Formula, Symmetry, Method, Calculated Eg [eV], experiment
orthorhombic W2B2O9, "Cmm2, no. 35", HSE06, 4.0, -
KLaF4, I41/amd, DD-r2SCANH with spin-orbit coupling, 12.4, -
tetragonal Ba4LaSbTe4, "I4/mmm, no. 139", HSE06, 0.7, -
tetragonal Sr2GaO3Cl, "P4/nmm, no. 129", HSE06, 4.2, -
cryolite-type Na3LuF6, "P21/c, no. 14", r2SCAN, 6.3, -
orthorhombic LuYAg2S4, "Imm2, no. 44", DD-r2SCANH with spin-orbit coupling, 2.2, -
monoclinic CaSnI4, "P21/m, no. 11", HSE06, 3.0, -
hexagonal Ti2NbN3, "P63/mmc, no. 194", r2SCAN, 0.0, -
orthorhombic SrLuCuTe3, "Cmcm, no. 63", DD-r2SCANH with spin-orbit coupling, 1.3, -
tetragonal Li3CuTiSe4, "P-42m, no. 111", r2SCAN+rVV10, 1.6, -
monoclinic Ba2LaNbO6, "C2/m, no. 12", HSE06, 4.6, -
orthorhombic KAgS, "Cmcm, no. 63", HSE06, 3.0, -
tetragonal lithium calcium orthosilicate, "I-42m, no. 121", GW (G₀W₀@r2SCAN), 8.6, -
tetragonal LiGa2SbSe2, "I-4m2, no. 119", r2SCAN+rVV10, 0.5, -
monoclinic Te3O8, "C2, no. 5", HSE06, 3.2, -
Nb5Si3C Nowotny phase, -, r2SCAN, 0.0, -
orthorhombic Na4In2H, "Cmmm, no. 65", r2SCAN+rVV10, 0.0, -
tetragonal Li2BaGeSe4, "I-42m, no. 121", GW (G₀W₀@r2SCAN), 3.0, band gap 2.4 eV (powder)
trigonal CaAlSiH, "P3m1, no. 156", HSE06, 0.9, -
Zn(OH)I, Cc, DD-r2SCANH with spin-orbit coupling, 5.4, -
β-gallium(II) selenide, -, HSE06, 1.7, band gap 2.0 eV
monoclinic calcium aluminum silicon nitride, "Cc, no. 9", DD-r2SCANH, 5.6, "CaAlSiN3 (orthorhombic, Cmc21): band gap 4.91 eV"
monoclinic K3BAs2, "C2/c, no. 15", DD-r2SCANH with spin-orbit coupling, 2.8, -
monoclinic BaSn2S3, "Cm, no. 8", DD-RSH-CAM with spin-orbit coupling, 1.1, -
tetragonal TlFeO2, "I-42d, no. 122", HSE06, 3.2, -
cubic CABB, "Fm-3m, no. 225", HSE06, 2.1, band gap 1.95 eV (double perovskite)
BiSCl, Pnma, r2SCAN, 2.2, band gap 1.89 eV (experimental value quoted from Springer Materials)
cubic Li2GaBi, "Fm-3m, no. 225", HSE06, 0.0, -
tetragonal BiAlO3, "P4mm, no. 99", HSE06, 3.0, -
dolomite-type barium titanium borate, "R-3, no. 148", DD-r2SCANH with spin-orbit coupling, 5.4, -
Pd4Cu3In, P4/mmm, r2SCAN, 0.0, -
tetragonal Li2SiN2, "I-42d, no. 122", r2SCAN, 4.4, -